* Ni<sub>3</sub>Sn<sub>2</sub>Bi<sub>2</sub> (space group C2/m): PET-OMat-S (machine-learned potential) volume per atom 20 Å^3/atom
* LaSi<sub>2</sub>NbO<sub>8</sub> (space group I-4m2): GGA-PBEsol volume per atom 12 Å^3/atom
* BiTaO<sub>4</sub> (space group I4<sub>1</sub>/amd): CHGNet 0.3.0+D3(BJ) (machine-learned potential) volume per atom 16 Å^3/atom; vs expt.: BiTaO4 (Pnna): volume 13.72 Å³/atom (diffraction)
* Ba2ZrTiO6 (space group Fm-3m): rigid-ion Morse (force field) volume per atom 14 Å^3/atom
* Li4AgCl3Br2 (space group Immm): GGA-PBEsol volume per atom 19 Å^3/atom
* CaO: DFT-LDA volume per atom 13 Å^3/atom; vs expt.: volume 13.97 Å³/atom (293 K, diffraction)
* PtSnSe (space group P2<sub>1</sub>3): GGA-PBE volume per atom 21 Å^3/atom
* cubic perovskite CsHgF3 (space group Pm-3m): WC volume per atom 19 Å^3/atom; vs expt.: volume 19.09 Å³/atom (diffraction)
* Nb<sub>6</sub>AsP<sub>5</sub> (space group Imm2): GGA-PBEsol volume per atom 16 Å^3/atom
* ordered In<sub>0.75</sub>Al<sub>0.25</sub>N (space group Cm): GGA-PBE volume per atom 15 Å^3/atom
* hexagonal diamond Sn (space group P63/mmc): PET-OMAD-S (machine-learned potential) volume per atom 35 Å^3/atom; vs expt.: Sn (I41/amd): volume 27.05 Å³/atom (diffraction)
* Ga<sub>2</sub>Al<sub>3</sub>InP<sub>4</sub>As<sub>2</sub> (space group Cm): r²SCAN volume per atom 22 Å^3/atom
* luzonite-type In<sub>0.25</sub>Ga<sub>0.75</sub>N: GFN1-xTB (tight binding) volume per atom 14 Å^3/atom
* Heusler ScCu<sub>2</sub>In: GGA-PBE volume per atom 17 Å^3/atom; vs expt.: volume 16.09 Å³/atom (diffraction)
* ZrSe<sub>3</sub> (space group P2<sub>1</sub>/m): r2SCAN+D3(BJ) volume per atom 24 Å^3/atom; vs expt.: volume 23.89 Å³/atom (diffraction)
* half-Heusler LaPtBi (space group F-43m): GGA-PBE volume per atom 28 Å^3/atom
* MnFeCo5Ni (space group P4/mmm): PET-OMat-S (machine-learned potential) volume per atom 11 Å^3/atom
* NaHgAs (space group P4/nmm): PET-OMat-S (machine-learned potential) volume per atom 25 Å^3/atom
* TaNiAl<sub>2</sub> (space group I-4m2): GGA-PBE volume per atom 15 Å^3/atom
* zinc-blende BP: PET-MAD-S 1.6 (machine-learned potential) volume per atom 12 Å^3/atom; vs expt.: volume 11.68 Å³/atom (diffraction)
* NaTh3 (space group Pm-3m): r2SCAN+SOC volume per atom 32 Å^3/atom
* In<sub>3</sub>Ga<sub>3</sub>Se<sub>4</sub>Te<sub>2</sub> (space group Cm): PET-OMat-S+D3(BJ) (machine-learned potential) volume per atom 29 Å^3/atom
* ordered CoAuIn<sub>1.5</sub>Al<sub>1.5</sub> (space group Pm): revPBE volume per atom 19 Å^3/atom
* Ba2Pb2Hf2ZrTiO12 (space group Fmmm): SevenNet-l3i5+D3(BJ) (machine-learned potential) volume per atom 14 Å^3/atom
* InCu3O2 (space group R-3m): GGA-PBEsol volume per atom 15 Å^3/atom
* In2PN (space group P-4m2): GGA-PBE volume per atom 21 Å^3/atom
* ordered Mg<sub>0.25</sub>Zn<sub>0.75</sub>O (space group P3m1): MACE-MPA-0 (machine-learned potential) volume per atom 12 Å^3/atom
* PdPtNi<sub>2</sub>Ge<sub>2</sub>Si<sub>2</sub> (space group Pm): GGA-PBEsol volume per atom 14 Å^3/atom
* InGaP2 (space group Amm2): GFN1-xTB (tight binding) volume per atom 24 Å^3/atom
* ordered Hf<sub>0.5</sub>Zr<sub>0.5</sub>O<sub>2</sub> (space group P2<sub>1</sub>/c): SevenNet-0+D3(BJ) (machine-learned potential) volume per atom 13 Å^3/atom
* AlIn3C2O2 (space group P3m1): SevenNet-0 (machine-learned potential) volume per atom 16 Å^3/atom
* TiNbO4 (space group Cmmm): SevenNet-l3i5 (machine-learned potential) volume per atom 11 Å^3/atom